Calculated properties

BaHfBi2 in R-3m by r²SCAN+rVV10 → bulk modulus K 51 GPa
monoclinic GdNiB5O10 in #14 by r²SCAN+U → electron effective mass for density of states calculations 15 m_0, 300 K effective density of conduction-band states NC 1.4e+21 cm^-3, energy offset of the next same-spin conduction band 0.00 eV, separation between Ec↑ and Ec↓ 0.71 eV, mh* 10 m_0, DOS effective mass m*_DOS (holes) 8.3 m_0
hexagonal SrNb2O6 in #193 by hybrid DFT (HSE06) → theoretical minimum direct band gap 5.26 eV, bandgap calculated with spin–orbit coupling (SOC) 5.23 eV; vs expt.: SrNb2O6 (P21/c): band gap = 4.18 eV (powder, UV-vis diffuse reflectance absorption edge)
Hg2As3Cl in C2/c by r²SCAN + SOC → valence-band spin splitting 0.00 meV, valence-band linear Rashba/Dresselhaus spin-splitting coefficient 0.00 eV Å, conduction-band spin splitting Δc 0.00 meV, coefficient α of the linear-in-k spin splitting in the conduction band 0.00 eV Å
K4Ce3ScS8 in R-3m by r²SCAN+rVV10 → in-plane (ab) electron effective mass 0.76 m_0, electron m* (∥ c) 1.2 m_0
FeNi6As in P4/mmm by DFT (r2SCAN) → reflectivity (450 nm) 63 %, reflectivity (550 nm) 66 %, reflectivity (633 nm) 69 %, reflectivity (650 nm) 69 %
triclinic AgAtCl5 in #2 by r²SCAN+rVV10 → E_form -0.49 eV per atom
rhombohedral KU2(PO4)3 in #167 by r²SCAN+U → cell volume per atom 16.9 A^3/atom